Computed values

At the PBEsol level, the zinc hafnium oxide ZnHfO3 in R3c (uniaxial strain ε = -0.75% along [1-100]) (remark: without LO-TO splitting) shows a highest optical phonon frequency at Γ of 747 cm-1.
At the PBEsol level, CGa4O4 in I-4 (uniaxial strain ε = +0.5% along [110]) (remark: without LO-TO splitting) shows a highest optical phonon frequency at Γ of 757 cm-1.
At the HSE06 level, the rubidium lithium iridium iodide Rb2LiIrI6 in P-3m1 (remark: without LO-TO splitting) shows a highest optical phonon frequency at Γ of 221 cm-1.
At the PBEsol level, Br5Cs2ITh in I4mm (uniaxial strain ε = +0.8% along [100]) (remark: without LO-TO splitting) shows a highest optical phonon frequency at Γ of 189 cm-1.
According to r2SCAN, the Au-Cu-In compound AuCuIn4 in P4/mmm (under biaxial strain of +1% in the (110) plane, other dimensions fixed) (remark: without LO-TO splitting) has a highest optical phonon frequency at Γ of 156 cm-1.
According to HSE06, the gold oxide Au4O3 in I41/amd (remark: without LO-TO splitting) has a highest optical phonon frequency at Γ of 562 cm-1.
At the MACE-MPA-0 (machine-learned potential) level, Ni2In in Fd-3m (remark: without LO-TO splitting) shows a highest optical phonon frequency at Γ of 282 cm-1.
According to PBEsol, Be2SSe in I-42d (remark: without LO-TO splitting) has a highest optical phonon frequency at Γ of 636 cm-1.
According to PBEsol, spinel ZnGa2O4 in Fd-3m (-0.5% uniaxial strain along [111]) (remark: without LO-TO splitting) has a highest optical phonon frequency at Γ of 685 cm-1. In experiments on unstrained ZnGa2O4 (Fd-3m), the highest zone-centre phonon is 706 cm⁻¹ (powder, Raman).
At the PET-OMat-S (machine-learned potential) level, the La-Cu-Ga compound LaCu2Ga3 in P6/mmm (biaxially strained by -0.8% in the (10-10) plane) (remark: without LO-TO splitting) shows a highest optical phonon frequency at Γ of 233 cm-1.
According to r2SCAN+D3(BJ), PtSe3TaTe in Cm (under biaxial strain of -3.6% in the (100) plane, other dimensions fixed) (remark: without LO-TO splitting) has a highest optical phonon frequency at Γ of 268 cm-1.
According to PET-MAD-S 1.6 (machine-learned potential), dizirconium carbide (Zr2C) in P-3m1 (remark: without LO-TO splitting) has a highest optical phonon frequency at Γ of 503 cm-1.
At the r2SCAN level, NaAlAsH in P63mc (+2% uniaxial strain along [11-20], other dimensions held) (remark: without LO-TO splitting) shows a highest optical phonon frequency at Γ of 1670 cm-1.
At the PBEsol level, TiSiC2 in P63mc (remark: without LO-TO splitting) shows a highest optical phonon frequency at Γ of 790 cm-1.
At the MACE-MPA-0+D3(BJ) (machine-learned potential) level, YAsO2S in P3m1 (remark: without LO-TO splitting) shows a highest optical phonon frequency at Γ of 485 cm-1.
According to r2SCAN+D4, BaBrClH in Pm (remark: without LO-TO splitting) has a highest optical phonon frequency at Γ of 4351 cm-1.
According to PBEsol, the Hf-Rh compound Hf3Rh in Fm-3m (remark: without LO-TO splitting) has a highest optical phonon frequency at Γ of 130 cm-1.
At the PBEsol level, the zinc silicide Zn2Si in Fm-3m (biaxially strained by +1% in the (001) plane) (remark: without LO-TO splitting) shows a highest optical phonon frequency at Γ of 250 cm-1.
According to r2SCAN, NaLiZnTe2 in P3m1 (remark: without LO-TO splitting) has a highest optical phonon frequency at Γ of 344 cm-1.
At the PET-OMAD-S (machine-learned potential) level, the lead germanide Pb3Ge7 in R3m (remark: without LO-TO splitting) shows a highest optical phonon frequency at Γ of 276 cm-1.
At the EAM (force field) level, TaNi5 in P-62m (-4.5% uniaxial strain along [0001], other dimensions held) (remark: without LO-TO splitting) shows a highest optical phonon frequency at Γ of 350 cm-1.
At the r2SCAN level, the Li-Lu-Pd-Sn compound LiLuPdSn in F-43m (lattice fixed to that of LiLuNiSn) (remark: without LO-TO splitting) shows a highest optical phonon frequency at Γ of 383 cm-1.
According to r2SCAN, Ga2AsSb in P3m1 (at 6 GPa) (remark: without LO-TO splitting) has a highest optical phonon frequency at Γ of 283 cm-1.
At the r2SCAN+D3(BJ) level, Br7Ca2ISr2 in Cm (remark: without LO-TO splitting) shows a highest optical phonon frequency at Γ of 216 cm-1.
According to PET-MAD-S 1.6+D3(BJ) (machine-learned potential), the beryllium gallium aluminum telluride BeGaAlTe4 in I-4 (biaxially strained by +1.6% in the (001) plane) (remark: without LO-TO splitting) has a highest optical phonon frequency at Γ of 438 cm-1.
According to HSE12s, CdS3Te2Zn4 in R3m (P = 4 GPa) (remark: without LO-TO splitting) has a highest optical phonon frequency at Γ of 358 cm-1.
According to PBEsol, CaBiS3 in C2/m (remark: without LO-TO splitting) has a highest optical phonon frequency at Γ of 390 cm-1.
According to HSE06, Pb2BiInS5 in Cmc21 (on the lattice of Ba2BiInS5) (remark: without LO-TO splitting) has a highest optical phonon frequency at Γ of 340 cm-1.
According to r2SCAN+rVV10, the zirconium titanium telluride ZrTiTe6 in Pm (remark: without LO-TO splitting) has a highest optical phonon frequency at Γ of 256 cm-1.
At the r2SCAN level, the indium gallium aluminum oxide In2GaAlO6 in P-6m2 (biaxially strained by +2.4% in the (0001) plane) (remark: without LO-TO splitting) shows a highest optical phonon frequency at Γ of 761 cm-1.
According to PBEsol, the barium tin germanide Ba2SnGe in Amm2 (remark: without LO-TO splitting) has a highest optical phonon frequency at Γ of 165 cm-1.
At the HSE06 level, BaAl2Cd2 in I4/mmm (remark: without LO-TO splitting) shows a highest optical phonon frequency at Γ of 197 cm-1.